Compound & Symmetry & Case & Theory & Remark & Calculated bandgap energy [eV] & experiment \\
\hline
Nb2Ta2Ti2C3 & C2/m & -1.5% axial strain in the [100] direction & r2SCAN meta-GGA & - & 0.00 & - \\
stibivanite (Sb2VO5) & C2/c & treated as non-magnetic & HSEsol & - & 0.00 & - \\
Y2Pt3PdAl2 & P3m1 & -1% uniaxial strain along [0001] & DFT (PBEsol) & - & 0.00 & - \\
AlB2-type WB2 & P6/mmm & - & HSE06 hybrid DFT & - & 0.00 & WB2 (P63/mmc): band gap 0 eV (metallic, no gap) \\
Cd2Hg3Se5 & I-4m2 & - & r²SCAN0 & - & 1.14 & - \\
AgPt6Sc & P4/mmm & - & HSE06 hybrid DFT & - & 0.00 & - \\
PbY2C & P63/mmc & - & HISS & - & 0.00 & - \\
elemental bromine & Cmce & pressure: 1 GPa & HSE06+D3 & - & 2.82 & - \\
Al2B2P3As & P3m1 & - & rSCAN & - & 0.31 & - \\
ilmenite-type CuVO3 & R-3 & - & r²SCANh & - & 1.42 & - \\
Pb4SnSe5 & R-3m & - & DFT-LDA & doubtful: the gap is so narrow that the bands may be crossed or inverted & 0.14 & - \\
AlScLu2O6 & C2/m & uniaxial strain ∥ [010]: +3%, transverse dimensions constant & DD-r²SCANH & - & 6.50 & - \\